DFT results

With r²SCAN+rVV10, we obtain for RbKZrO3 (Cc) an E_f of -2.71 eV per atom.
With PBEsol, we obtain for Ru: the Ru(0001) surface with 1 C and 3 O added, structure b85374 an energy difference ΔE with respect to the starting configuration of -0.57 eV.
Calculations on La₂C₂Te (C2/m, #12) with r²SCAN+rVV10 yield a V/N of 23.4 Å³/atom.
In experiments on BN (phase not stated), the electronic permittivity is 4.5 (optical dielectric constant). Calculations on r-BN (R3m) with r²SCAN yield a clamped-ion permittivity ε_∞ computed with the r2SCAN functional of 3.85.
As measured, GdCl3 (P63/m) has a volume of 24.09 Å³/atom (diffraction). With r²SCAN, we obtain for GdCl₃ (gadolinium chloride) (P6₃/m, #176) a V/N of 24.6 Å³/atom.
With r²SCAN hyperfine tensors, we obtain for the NV⁻ center in diamond with Si at the cap and back sites under (0, 0, −1)% strain, with 1% ¹³C and 10% ²⁹Si an average number of nuclear-spin memories per center of 0.503.
With PBEsol with the dimer method, we obtain for Ge knocked out of GaP at +2% strain a return barrier of 0.839 eV.
Calculations on the (0001) surface of Li₄Sc₅Po₆Te₄ (P3̄m1, #164) with r²SCAN+rVV10 yield a vacuum work function of 6.16 eV.